formula & symmetry & system & functional & remark & result & expt. \\
\hline
NbCd & Pmma & +1% biaxial strain in the (001) plane, other dimensions held & r2SCAN & - & average DOS within approximately ±0.2 eV of the Fermi level 0.730 states/eV per atom; average electron speed at the Fermi level 4.045 10⁵ m/s; energy relative to the unstrained structure 2.907 meV atom⁻¹; mean in-plane stress (negative in compression) 2.975 GPa & - \\
In₃NTe₃ & P6̄2m & in the Sc₃NTe₃ lattice & PBEsol & - & average DOS within approximately ±0.2 eV of the Fermi level 0.510 states/eV per atom & - \\
AgZn & Fd3̄m & in the AgCd lattice & LDA & - & average DOS within approximately ±0.2 eV of the Fermi level 0.271 states/eV per atom; average electron speed at the Fermi level 13.34 10⁵ m/s & - \\
FeCoPt2B4 & Pm & +1.6% biaxial strain in the (100) plane & r2SCAN & doubtful: the average over energy may be far from the value at the Fermi level itself, and can even change the other way & average DOS within approximately ±0.2 eV of the Fermi level 0.236 states/eV per atom & - \\
BiInPt₆ & P4/mmm & uniaxial strain ε = -0.75% along [001] & PBE & - & average DOS within approximately ±0.2 eV of the Fermi level 0.445 states/eV per atom; energy relative to the unstrained structure 0.363 meV atom⁻¹; uniaxial stress (tension positive) -0.702 GPa & - \\
AgLiNbZr & Pmm2 & in the LiZrNbCu lattice & LDA & - & average DOS within approximately ±0.2 eV of the Fermi level 0.760 states/eV per atom & - \\
Ir2Ni & P-3m1 & on the lattice of Co2Ni & r2SCAN & - & average DOS within approximately ±0.2 eV of the Fermi level 0.900 states/eV per atom; average electron speed at the Fermi level 5.376 10⁵ m/s & - \\
CNTi₂ & R3̄m & - & revPBE & - & average DOS within approximately ±0.2 eV of the Fermi level 0.340 states/eV per atom; average electron speed at the Fermi level 5.847 10⁵ m/s & - \\
Cd₃SeTe₂ & P3̄m1 & - & PBEsol & - & average DOS within approximately ±0.2 eV of the Fermi level 0.381 states/eV per atom & - \\
rock-salt CrN & Fm-3m & - & PBEsol & not the ground state & average DOS within approximately ±0.2 eV of the Fermi level 1.119 states/eV per atom; average electron speed at the Fermi level 2.606 10⁵ m/s; spin polarization around the Fermi energy 51.70 %; G_VRH 101.5 GPa; Young's modulus E in the Hill approximation 264.5 GPa; c11 458.7 GPa & Young's modulus = 400 GPa (298 K); CrN (Fm-3m): C11 = 540 GPa (film, X-ray diffraction strain analysis of a polycrystalline coating) \\
HfNbO4 & P-4m2 & +0.75% uniaxial strain along [100] & PBEsol & - & average DOS within approximately ±0.2 eV of the Fermi level 0.649 states/eV per atom; energy relative to the unstrained structure 0.469 meV atom⁻¹; uniaxial stress (tension positive) 2.185 GPa & - \\
L10 CuNi & P4/mmm & - & PBE & doubtful & average DOS within approximately ±0.2 eV of the Fermi level 1.122 states/eV per atom & - \\
MoTaSe2Te2 & P3m1 & - & rev-vdW-DF2 & - & average DOS within approximately ±0.2 eV of the Fermi level 0.546 states/eV per atom & - \\
Mg₂Y & P6₃/mmc & - & WC & - & average DOS within approximately ±0.2 eV of the Fermi level 0.949 states/eV per atom & - \\
NbSi₄TaTi₂ & Pmmm & - & vdW-DF-cx & - & average DOS within approximately ±0.2 eV of the Fermi level 0.455 states/eV per atom & - \\
HfTiSi4 & Amm2 & +1.5% uniaxial strain along [100] & PBEsol & - & average DOS within approximately ±0.2 eV of the Fermi level 0.238 states/eV per atom; energy relative to the unstrained structure 2.438 meV atom⁻¹; uniaxial stress (tension positive) 3.740 GPa & - \\
CrI₂P₂W & P6̄m2 & - & PBE & - & average DOS within approximately ±0.2 eV of the Fermi level 0.667 states/eV per atom & - \\
AgSi₂ & I4/mcm & - & PBE & - & average DOS within approximately ±0.2 eV of the Fermi level 0.415 states/eV per atom & - \\
Be₃In & P6̄m2 & - & PBEsol & - & average DOS within approximately ±0.2 eV of the Fermi level 0.310 states/eV per atom; average electron speed at the Fermi level 8.073 10⁵ m/s & - \\
Ba2ZrTiSe6 & P-3m1 & - & RPBE & - & average DOS within approximately ±0.2 eV of the Fermi level 0.288 states/eV per atom & - \\
Os6Al2C & P4/mmm & - & r2SCAN & - & average DOS within approximately ±0.2 eV of the Fermi level 0.895 states/eV per atom & - \\
GePd₄Pt & P6̄m2 & - & r2SCAN & - & average DOS within approximately ±0.2 eV of the Fermi level 0.714 states/eV per atom & - \\
CaGa₂H₂ & P3̄m1 & in the BaGa₂H₂ lattice & r2SCAN & - & average DOS within approximately ±0.2 eV of the Fermi level 0.043 states/eV per atom & - \\
GaInNSb & P3m1 & (0001) biaxial strain, ε = -0.5% & LDA & - & average DOS within approximately ±0.2 eV of the Fermi level 0.220 states/eV per atom & - \\
AlGa₄TaTi₄ & C2/m & uniaxial [001] strain of +2%, laterally clamped & PBE & - & average DOS within approximately ±0.2 eV of the Fermi level 0.685 states/eV per atom; energy relative to the unstrained structure 3.632 meV atom⁻¹; uniaxial stress (tension positive) 4.116 GPa & - \\
Pt4HfSi3 & Pm & - & PBEsol & - & average DOS within approximately ±0.2 eV of the Fermi level 0.358 states/eV per atom & - \\
MnRbTe₂ & I4̄m2 & (100) biaxial strain, ε = +3% & LDA & - & average DOS within approximately ±0.2 eV of the Fermi level 0.454 states/eV per atom; average electron speed at the Fermi level 3.521 10⁵ m/s; spin polarization around the Fermi energy 99.89 %; largest single-site spin moment (m_max) 3.742 μ_B & - \\
CdCu₂O₄Sn & P3̄m1 & (112̄0) biaxial strain, ε = -0.8% & LDA & doubtful: the average over energy may be far from the value at the Fermi level itself, and can even change the other way & average DOS within approximately ±0.2 eV of the Fermi level 0.530 states/eV per atom & - \\
Hf₂N₄TiZr & Cmmm & under +1.8% shear between [001] and [010] & WC & - & average DOS within approximately ±0.2 eV of the Fermi level 0.353 states/eV per atom & - \\
PbSrRu2O6 & Imm2 & - & PBE & - & average DOS within approximately ±0.2 eV of the Fermi level 0.415 states/eV per atom; spin polarization around the Fermi energy -38.97 %; largest single-site spin moment (m_max) 1.009 μ_B & - \\
C₃Ge₃Sn₂ & P3m1 & - & PBE & - & average DOS within approximately ±0.2 eV of the Fermi level 0.183 states/eV per atom & - \\
C40 tantalum disilicide & P6₄22 & - & PBE & - & average DOS within approximately ±0.2 eV of the Fermi level 0.350 states/eV per atom & - \\